Calculated properties

Hf<sub>2</sub>Zr<sub>3</sub>S<sub>7</sub>Se<sub>3</sub> (P3m1, trigonal), (0001) in-plane biaxial strain of -3%
functional: rev-vdW-DF2
average volume per atom: 22.0 Å³/atom

ScInO<sub>3</sub> (R3c, rhombohedral)
functional: DFT (PBE)
average volume per atom: 12.6 Å³/atom

LaH<sub>2</sub>Cl (P6/mmm, hexagonal)
functional: DFT (PBE)
electron effective mass m*: 0.83 m0

Co3Ni2Cu3Al8 (Pmm2), at 20 GPa
functional: DFT (LDA)
remark: doubtful: the smearing may have much effect on the result
net spin moment: 0.00 μB/atom

TaPtS<sub>2</sub>Se<sub>2</sub> (P-3m1, trigonal), (0001) in-plane biaxial strain of -0.5%
functional: DFT (LDA)
density of electronic states g(E) within roughly 0.2 eV on either side of the Fermi level: 0.348 states/eV per atom

Ge<sub>3</sub>Si<sub>5</sub>C<sub>4</sub> (Pm, monoclinic), (100) in-plane biaxial strain of -1.2%
functional: DFT (LDA)
density of electronic states g(E) within roughly 0.4 eV on either side of the Fermi level: 0.176 states/eV per atom

KMoS<sub>2</sub> (P-1, triclinic), +2% [100] uniaxial strain
functional: DFT (PBEsol)
remark: doubtful
harmonic mean of the directional hole effective masses: 1.961 m0

YTaO<sub>4</sub> (yttrium tantalate) (P-4m2, tetragonal)
functional: PET-OMat-S (machine-learned potential)
average volume per atom: 11.7 Å³/atom
observed: YTaO4 (P2/c): volume = 12.25 Å³/atom (diffraction)

Mn<sub>4</sub>Ni<sub>3</sub>Pd (Im-3m, cubic), at a pressure of 8 GPa
functional: DFT (PBEsol)
density of electronic states g(E) within roughly 0.4 eV on either side of the Fermi level: 0.819 states/eV per atom
maximum site-projected spin moment: 3.150 Bohr magnetons

AgCrO<sub>2</sub> (silver chromite) (C2/m, monoclinic), same cell size and shape as NaCrO<sub>2</sub>
functional: PBEsol+U
electron effective mass m*: 0.40 m0

SbFeO3 (R3m), -0.75% uniaxial strain along [0001]
functional: DFT (PBE)
harmonic mean of the directional hole effective masses: 1.660 m0
maximum site-projected spin moment: 3.731 Bohr magnetons
E(ε) − E(0): 0.279 meV per atom
longitudinal stress in uniaxial tension (+) or compression (−): -0.760 GPa

WMoO6 (P21), +2% uniaxial strain along [100]
functional: DFT (PBE)
remark: doubtful
harmonic mean of the directional hole effective masses: 1.928 m0

Hg2Zn6S7Se (P3m1), +1% biaxial strain in the (11-20) plane
functional: Stillinger-Weber (force field)
average volume per atom: 21.7 Å³/atom

CdSnO<sub>2</sub> (P4/nmm, tetragonal), same cell size and shape as ZnSnO<sub>2</sub>
functional: PBE+D3(BJ)
average distance from each atom to its closest neighbor: 2.205 angstrom
average Cd-site bond length (4 nearest neighbors): 2.195 angstrom

Pb<sub>3</sub>SnTi<sub>2</sub>O<sub>9</sub> (P4/mmm, tetragonal)
functional: DFT (PBEsol)
calculated direct gap E<sub>g</sub>,dir: 1.589 eV

Ge<sub>2</sub>InSbTe<sub>5</sub> (Cm, monoclinic), (100) in-plane biaxial strain of +4.5%
functional: DFT (PBE)
E(ε) − E(0): 19.57 meV per atom
average in-plane stress (tensile positive): 1.840 GPa